First-principles data

platinum disulphide (PtS<sub>2</sub>) (C2/m); sX-LDA; calculated VBM–CBM gap 0.56 eV [observed: PtS2 (P-3m1): band gap 0.7 eV (powder, quoted from Hulliger)]
intermetallic Ti<sub>2</sub>Ag (I4/mmm), uniaxial strain ∥ [001]: -0.5%; HSE06 hybrid DFT; frequency of the lowest Γ-point optical mode (negative values denote imaginary frequencies) 130.3 cm-1
ScO2 (Immm); SOGGA11-X; calculated VBM–CBM gap 7.23 eV
CaMgSe2 (Cmcm); GGA-PBEsol; highest Γ-point phonon frequency of the simulation cell 307.6 cm-1
3R-tantalum disulphide (R3m), -1% biaxial strain parallel to (0001); rVV10; DOS near E<sub>F</sub> (about ±0.2 eV) 0.794 states/eV per atom; average Fermi velocity 2.546 10⁵ m/s; E(ε) − E(0) 3.158 meV per atom; mean in-plane normal stress in the tension-positive convention -2.587 GPa
In2Al2P3As (R3m), on the lattice of In2Ga2P3As; r2SCAN meta-GGA; frequency of the lowest Γ-point optical mode (negative values denote imaginary frequencies) 42.12 cm-1
Ca2ZnSnN (P4/mmm); r2SCAN meta-GGA; V/N 20.5 Å^3/atom
AlB2-type hafnium diboride; HSE06 hybrid DFT (remark: doubtful: it includes the strain energy of another functional's geometry); formation energy from the elements -1.09 eV per atom [observed: formation enthalpy -326.4 kJ/mol]
BaSrCa4La2Ni2 (I4/mmm); WC; calculated VBM–CBM gap 0.00 eV
As4SeS3Br4 (Cm); PET-OMat-S+D3(BJ) (machine-learned potential) (remark: doubtful: the cell and its end members may not have kept one structure); ΔE<sub>mix</sub> vs. P21/m AsSeBr and P21/m AsSBr 1.369 meV per atom
ordered AlP<sub>0.5</sub>As<sub>0.5</sub> (Pmn2<sub>1</sub>); GFN1-xTB (tight binding); frequency of the lowest Γ-point optical mode (negative values denote imaginary frequencies) 63.85 cm-1
rhombohedral moly disulfide, uniaxial strain ∥ [0001]: +3%; r²SCAN+D3(BJ) (remark: without LO-TO splitting); ω<sub>max</sub>(Γ) 471 cm-1 [observed: unstrained MoS2 (P63/mmc): highest zone-centre phonon 470 cm⁻¹ (300 K, infrared reflectivity)]
V3Fe (Pm-3n), -2.25% biaxial strain in the (001) plane, other dimensions held; TM; DOS near E<sub>F</sub> (about ±0.2 eV) 0.765 states/eV per atom; E(ε) − E(0) 20.88 meV per atom; mean in-plane normal stress in the tension-positive convention -13.36 GPa
8H-carborundum, uniaxial strain ∥ [0001]: +1.5%; DD-r²SCANH; calculated VBM–CBM gap 2.92 eV [observed: unstrained SiC (8H, P63mc): band gap 2.86 eV (indirect, exciton gap)]
Cs<sub>2</sub>TeN<sub>2</sub> (R-3m); SCAN; m<sub>e</sub>* 1.20 mₑ
L10 TaIr; PBEsol+SOC; V/N 15.6 Å^3/atom [observed: TaIr (Pmma): volume 15.47 Å³/atom (diffraction)]
HfReSi (hafnium rhenium silicide) (P-62m); BEEF-vdW; V/N 15.9 Å^3/atom
intermetallic TaPd<sub>2</sub>Pt (P4/mmm); HSE06 hybrid DFT; bulk elastic modulus 244 GPa
BaSrZnO<sub>2</sub>Br<sub>2</sub> (Cm); GGA-PBEsol; average ε<sub>∞</sub> 3.899; long-wavelength index of refraction (isotropic average) 1.974
RbKNaSb (F-43m); GGA-PBEsol; harmonic mean of the directional hole effective masses 0.274 mₑ; Voigt–Reuss–Hill shear modulus 7.96 GPa; modulus of elasticity (Hill average) 20.58 GPa; c<sub>11</sub> 26.15 GPa; c<sub>12</sub> 11.82 GPa
Zr4C2SSe (P-6m2); vdW-DF2; V/N 17.1 Å^3/atom
hcp copper (P6<sub>3</sub>/mmc); TM; DOS near E<sub>F</sub> (about ±0.2 eV) 0.326 states/eV per atom; average Fermi velocity 9.482 10⁵ m/s
HfTa3C4 (Cmmm); HISS; DOS near E<sub>F</sub> (about ±0.2 eV) 0.218 states/eV per atom; Voigt–Reuss–Hill shear modulus 250.0 GPa; modulus of elasticity (Hill average) 603.0 GPa; Poisson's ratio from the Hill-averaged bulk and shear moduli 0.206; polycrystalline longitudinal sound velocity 6.886 km s⁻¹; transverse sound velocity v<sub>t</sub> of the polycrystalline aggregate 4.190 km s⁻¹
La<sub>2</sub>Co<sub>2</sub>I (lanthanum cobalt iodide) (P-6m2); r2SCAN meta-GGA; V/N 25.4 Å^3/atom